PET-MAD-S 1.6 (machine-learned potential) run on hcp Ru [P63/mmc], (0001) surface, 4.2 Å film finished: surface formation energy = 2.66 J/m²
HSE06 hybrid DFT run on MgTe3 [P-421m], (100) surface, 7.8 Å film (remark: doubtful: the cells may differ in a second way, such as a distortion that only some of them made, so their differences needn't come from the stated change) finished: VBM depth below vacuum = 5.57 eV
DFT (PBE) run on zincblende ZnS(110) surface [F-43m, #216], 5.8 Å slab finished: VBM depth below vacuum = 6.03 eV; vs measured: ionisation energy 7.5 eV ((110) face, photoemission)
DFT-LDA run on indium iodide InI [Cmcm, #63], (010)-oriented surface, 12.5 Å slab finished: VBM depth below vacuum = 4.81 eV